1. SiTe [P6₃/mmc, No. 194]: r2SCAN+rVV10 density of states N(E) averaged over approximately E_F ± 0.2 eV 0.326 states/eV per atom, average Fermi velocity 7.318 10⁵ m/s, total energy with respect to the Cmc21 structure 382.3 meV atom⁻¹
2. Mg2Ag4Si2Se5S3 [P1]: PBEsol (remark: doubtful) mean high-frequency relative permittivity 6.870, long-wavelength refractive index n_∞ averaged over polarisation directions 2.621
3. Pb2CdI6 [P-31m], at 1.5 GPa: r2SCAN+rVV10 atomic volume 37.7 Å^3/atom
4. CaCuScTe₃ [P2₁/m, No. 11]: PET-OMat-S (machine-learned potential) formation energy per atom -1.07 eV/atom
5. BrF₂Rb [P6₃/mmc, No. 194]: HSE06 formation energy per atom -1.81 eV/atom
6. AuTa₄ [Fmmm, No. 69], -3% (010) biaxial strain, out-of-plane dimension fixed: PET-OMAD-S (machine-learned potential) lowest zone-centre optic mode frequency (negative when imaginary) 36.12 cm^-1
7. Ni₂P₂Ta [P3̄m1, No. 164]: MACE-MPA-0 (machine-learned potential) (remark: without LO-TO splitting) top zone-centre optical mode 348 cm^-1
8. Ge₂Si₂TaTi₃ [Pmmm, No. 47]: HSEsol computed energy band gap 0.00 eV
9. CaAgAs [F-43m]: B1WC computed energy band gap 0.49 eV
10. Br₄H₂KTl [I422, No. 97]: r²SCAN (remark: doubtful) conduction-band effective mass 0.47 m_0
11. ordered Ba₀.₅Ca₀.₅CuP [P3̄m1, No. 164]: AM05 density of states N(E) averaged over approximately E_F ± 0.2 eV 0.191 states/eV per atom
12. Au₂Ga₂HfSr [P6̄m2, No. 187]: PBEsol atomic volume 20.9 Å^3/atom
13. Co₄FeRu₃ [Im3̄m, No. 229]: LDA (remark: doubtful) formation energy per atom 0.35 eV/atom
14. Hf3ZrO [Pm-3m]: PBEsol (remark: doubtful: two programs disagree under PBEsol) electrical resistivity at 300 K 18.1 micro-ohm cm
15. FGaS [R3m, No. 160], at p = 6 GPa: vdW-DF-cx computed energy band gap 3.48 eV
16. ordered Mg₀.₄Zn₀.₆S₀.₈Se₀.₂ [R3m, No. 160], lattice parameters set to Mg₂Cd₃S₄Se values: HSE06 lowest zone-centre optic mode frequency (negative when imaginary) 40.81 cm^-1
17. HfLaNi [P4/nmm, No. 129]: PET-OMat-S (machine-learned potential) atomic volume 23.0 Å^3/atom
18. Pt2SSe [P-4m2], -1% uniaxial strain along [110]: HSE06 (remark: without LO-TO splitting) top zone-centre optical mode 438 cm^-1
19. Au₃V [I4/mmm, No. 139]: SevenNet-l3i5 (machine-learned potential) (remark: not the ground state; doubtful: it relaxed to a cell whose proportions differ from the given one's by over 8%) bulk modulus B_0 129 GPa
20. CNTa₂V₂ [P3̄m1, No. 164]: PBEsol basal-plane resistivity scaling figure of merit (ρ_0λ) 12.58 10⁻¹⁶ Ω m², ρ_0 × λ (∥ c) 14.29 10⁻¹⁶ Ω m², Poisson's ratio (Hill) 0.286, polycrystalline longitudinal sound velocity 6.126 km s⁻¹, S-wave velocity of the polycrystalline material 3.356 km s⁻¹, elastic-constant Debye temperature T_D 486.4 K
21. KRhTe₂ [R3̄m, No. 166]: PBEsol (remark: without LO-TO splitting) top zone-centre optical mode 202 cm^-1
22. As₅In₆P [C222, No. 21]: r²SCAN (remark: doubtful: the gap is so narrow that the bands may be inverted) conduction-band effective mass 0.02 m_0
23. ordered Sr₂.₅Ca₀.₅SnO [I4/mmm, No. 139]: r²SCAN frequency of the highest optical mode at Γ in the computed cell 338.8 cm^-1, mixing energy relative to Ca₃SnO and Sr₃SnO in the Pm3̄m structure 12.02 meV atom⁻¹
24. Ag₃HgTi₄ [I4/mmm, No. 139]: MACE-MPA-0 (machine-learned potential) elastic tensor component C44 71.86 GPa, Poisson's ratio (Hill) 0.349, polycrystalline longitudinal sound velocity 4.372 km s⁻¹, S-wave velocity of the polycrystalline material 2.107 km s⁻¹, elastic-constant Debye temperature T_D 271.4 K
25. Au₂YZn₃ [P6/mmm, No. 191]: PBEsol basal-plane resistivity scaling figure of merit (ρ_0λ) 18.67 10⁻¹⁶ Ω m², ρ_0 × λ (∥ c) 12.54 10⁻¹⁶ Ω m², Poisson's ratio (Hill) 0.316, polycrystalline longitudinal sound velocity 4.107 km s⁻¹, S-wave velocity of the polycrystalline material 2.130 km s⁻¹, elastic-constant Debye temperature T_D 273.3 K
26. Al₂O₅Si [Cmcm, No. 63], lattice parameters set to Al₂TiO₅ values: DSH computed E_g^dir 8.294 eV [experiment: unstrained Al2O5Si (Pnma): band gap 9.1 eV (single crystal, XPS valence edge plus core-level electron energy loss onset)]
27. ordered CdGeP₀.₅Sb₀.₅As [C2, No. 5]: PBEsol elastic-constant Debye temperature T_D 253.3 K
28. CaSnTe₂ [R3̄m, No. 166], lattice parameters set to SrSnTe₂ values: HSE06 computed E_g^dir 1.605 eV
29. ordered CdSe₀.₅Te₀.₅ [P3m1, No. 156]: r2SCAN+D3(BJ) computed E_g^dir 0.691 eV
30. AlZr2Sn [I4/mmm]: HSE06 density of states N(E) averaged over approximately E_F ± 0.2 eV 0.492 states/eV per atom, average Fermi velocity 6.659 10⁵ m/s, G_H 33.97 GPa, polycrystalline Young's modulus (Hill) 92.33 GPa, elastic tensor component C11 125.2 GPa, elastic tensor component C12 121.7 GPa
31. GaTiZn₂ [P4/mmm, No. 123]: r²SCAN electrical resistivity at 300 K 10.6 micro-ohm cm
32. ordered HgS₀.₂₅Te₀.₇₅ [Cm, No. 8]: PET-OMat-S (machine-learned potential) G_H 13.09 GPa, polycrystalline Young's modulus (Hill) 35.08 GPa, Poisson's ratio (Hill) 0.340, polycrystalline longitudinal sound velocity 2.703 km s⁻¹, S-wave velocity of the polycrystalline material 1.332 km s⁻¹, elastic-constant Debye temperature T_D 137.1 K